Computed values

| compound | space group | system | functional | remark | result | expt. |
|---|---|---|---|---|---|---|
| Sr3FeCoO6 | R-3c | - | PBE+U | - | unit-cell parameter a 9.637 Å; lattice parameter c 10.72 Å | - |
| HfZrSiGe | Pm | - | PBEsol | - | cell volume per atom 17.5 Å3/atom | - |
| InSb-I | - | -1% (111) biaxial strain | PBE | - | cell volume per atom 36.0 Å3/atom | unstrained InSb (F-43m): volume 33.85 Å³/atom (diffraction) |
| Rb2N2O3Se2S | Pm | - | PBEsol | - | theoretical band-gap energy 1.06 eV | - |
| MgSnO2 | P4mm | - | LDA | doubtful: it includes the strain energy of another functional's geometry | E_form -2.00 eV per atom | - |
| PtNiCu6 | P4/mmm | +3% (001) biaxial strain | PBE | - | cell volume per atom 12.4 Å3/atom | - |
| GaAlN2 | P3m1 | -1% (0001) biaxial strain | GLLB-SC | - | theoretical E_g (direct) 3.759 eV | - |
| Sb4S4BrI3 | Pm | - | PBE+D3(BJ) | - | unit-cell parameter a 8.388 Å; b 4.026 Å; lattice parameter c 10.02 Å; mass density 5.282 g/cm^3; mean NN distance 2.697 Å; interaxial angle β in the conventional cell 90.47 degrees | - |
| Ge3Si7 | Imm2 | +1.6% (001) biaxial strain | GFN1-xTB (tight binding) | doubtful: the gap is so narrow that the bands may be inverted | effective mass of electrons 0.25 m_0 | - |
| YCd2Ge2 | P-3m1 | - | PET-MAD-S 1.6 (machine-learned potential) | - | VRH shear modulus G 30.29 GPa; Young's modulus (Voigt–Reuss–Hill average) 78.67 GPa; elastic tensor component C11 118.0 GPa; elastic tensor component C12 37.39 GPa; elastic tensor component C13 41.98 GPa; elastic tensor component C33 107.6 GPa | - |
| MnI2 | - | two-dimensional structure, with the lattice vectors of MgI2 | HSE06 | - | electron affinity 3.17 eV | - |
| YNiCu | Imma | - | MACE-MPA-0 (machine-learned potential) | - | bulk modulus B 95 GPa | - |